Calculated properties

1. Ca2Hg3CdO6 (space group C2/m, No. 12): r²SCAN elongation ratio of the Wulff shape 2.16, flatness of the Wulff construction 1, fraction of the Wulff shape covered by the predominant {hkl} family 67 %, weighted surface energy of the Wulff shape 0.45 J m⁻², formation energy of a 5 nm nanoparticle -1.483 eV atom⁻¹, equilibrium morphology sphericity 0.73
2. AuP5O13 (space group Cc, No. 9): r2SCAN+rVV10 volume per atom 13 Å3/atom
3. CaScHf2N4 (space group R-3m, No. 166): r²SCAN formation energy per atom -2.0 eV atom⁻¹
4. CaSn2Se5 (space group Cmcm, No. 63): r2SCAN+rVV10 formation energy per atom -0.8 eV atom⁻¹
5. Hf2ZrIn2N2 (space group R-3m, No. 166): r²SCAN volume per atom 17 Å3/atom
6. Ca4PbO5 (space group I4/m): HSE net magnetization 0.0 μB per atom
7. monoclinic HfO2 (space group P21/c, No. 14): G0W0 with spin-orbit coupling calculated electronic band gap 6.2 eV [observed: band gap = 5.7 eV (monoclinic)]
8. BiSb3O6 (space group P4332): r2SCAN+rVV10 calculated electronic band gap 3.0 eV
9. MnF2 (space group Pbcn, No. 60): r2SCANh volume per atom 13 Å3/atom [observed: MnF2 (P42/mnm): volume = 13.11 Å³/atom (diffraction)]
10. NaDyTi2O6 (space group Pmn21), (110) surface: r²SCAN E_surf 1.3 J m⁻²
11. BaVO2(PO4) (space group P21/c, No. 14), (100) surface: r²SCAN E_surf 0.6 J m⁻²
12. ZrTc(211) slab (space group Pm-3m, No. 221): r²SCAN E_surf 2.5 J m⁻²
13. K2Au3Te3 (space group R32, No. 155), neutral V(K) defect: r2SCAN with the RPA's correction V_K formation energy (RPA-corrected) 3.19 eV
14. Ga3Te2S(001) slab (space group Cmcm, No. 63): r2SCAN+rVV10 E_vac − E_VBM 5.4 eV
15. Na3Cu26 (space group Cmcm, No. 63): r2SCAN+rVV10 elongation ratio of the Wulff shape 1, fraction of the Wulff shape covered by the predominant {hkl} family 73 %, weighted surface energy of the Wulff shape 0.63 J m⁻²
16. Tl4SiCS6 (space group P-1, No. 2): r2SCAN+rVV10 density 5.83 g/cm³, energy relative to the most stable decomposition products 69 meV atom⁻¹, E_coh 3.77 eV atom⁻¹
17. AgCdBeAlS4 (space group I-4, No. 82): HSE calculated electronic band gap 3.2 eV
18. HfMo7(211) slab (space group Im-3m, No. 229): r²SCAN E_surf 3.0 J m⁻²
19. Cs2RbAl2AsSe3 (space group P212121, No. 19): r2SCAN+rVV10 volume per atom 33 Å3/atom
20. ZrMnAl (space group Cmcm, No. 63): r²SCAN maximum on-site magnetic moment 3.42 μ_B, saturation magnetisation μ_0M_s 0.00 T, abs((N_↑ − N_↓)/(N_↑ + N_↓)) at E_F 0.00 %, E(lowest non-FM order) − E(FM) -67 meV per magnetic atom
21. ZnScZr2N2(0001) slab (space group P63/mmc, No. 194): r²SCAN E_surf 1.8 J m⁻²
22. ilmenite NaSbO3 (space group R-3), interstitial H: the study of a defect (r2SCAN, against HSE06's band edges, with one trapped carrier's self-interaction removed) E_f(defect) at E_F = (E_V + E_C)/2 for the most favorable chemical potentials -0.02 eV
23. NaCuO (space group I4/mmm, No. 139): r²SCAN net magnetization 0.0 μB per atom
24. PbSi31 (space group I-43m, No. 217): r²SCAN net magnetization 0.0 μB per atom
25. NiHfW3O12 (space group R-3, No. 148): r2SCANh formation energy per atom -2.4 eV atom⁻¹
26. LiSr2SiB3O9 (space group P63/m, No. 176): r²SCAN bulk elastic modulus 166 GPa
27. PbYO (space group P4/nmm), (001) surface: r²SCAN E_surf 0.9 J m⁻²
28. KGdOF2 (space group Pnma): r²SCAN shear modulus G 31 GPa, modulus of elasticity in tension 80 GPa
29. ScAs (space group P63/mmc, No. 194): GGA-PBEsol shear modulus G 58 GPa, modulus of elasticity in tension 143 GPa
30. MgGeP2 (space group I-42d): HSE hole Fermi surface complexity factor (HSE06) 0.9, m_h* in the lightest direction (HSE06) 0.31 m_e, maximum effective mass of holes over all directions with the HSE06 hybrid functional 0.57 m_e, min[E_VB1(k) − E_VB2(k)] for the top two valence bands near the VBM (HSE06) 0.18 eV, assured HSE06 complexity factor for holes 0.9, assured valence-band density of states effective mass at the HSE06 level 0.42 m_e
31. TiTaAuN (space group P63mc, No. 186): r²SCAN net magnetization 0.0 μB per atom
32. Sr3ThAl8 (space group Pmma, No. 51): r²SCAN formation energy per atom -0.3 eV atom⁻¹